Crystal  Space group  Case  Method  Cell volume per atom [Å³/atom]  experiment
Al5PAs4  R3m  -  GFN1-xTB (tight binding)  21.6  -
cubic BaSnO3  Pm-3m  -  DFT (PBE)  14.6  volume = 13.87 Å³/atom (diffraction)
trigonal Nb2 O9 Sn3 Sr1  P3̄m1  -  DFT (PBEsol)  15.5  -
orthorhombic Ag1 Al3 Cu2  Fmm2  -0.8% (001) biaxial strain  r2SCAN meta-GGA  14.6  -
rhombohedral C5 Hf2 Ti2 W1  R3m  +2.25% strain applied along the [11̄00] axis  MACE-MPA-0 (machine-learned potential)  11.3  -
antiperovskite Co₃SnC  -  nonmagnetic calculation  DFT-LDA  10.6  -
GeSiN2O  Cm  -  DFT (PBEsol)  12.9  -
monoclinic O6 Si2 Sn1  C2  -1% strain applied along the [100] axis  DFT (PBE)  14.8  -
orthorhombic Au1 Cu5 Sn2  Amm2  +1% (010) biaxial strain  DFT (PBEsol)  14.9  -
orthorhombic N2 Nb1 Ta1  Imm2  -  SevenNet-0+D3(BJ) (machine-learned potential)  10.8  -
PdZnAl6  Pmmm  -2% uniaxial strain along [100]  PET-MAD-S 1.6 (machine-learned potential)  15.1  -
Zn2Ta2O7  Fd-3m  -  MACE-MPA-0+D3(BJ) (machine-learned potential)  12.3  -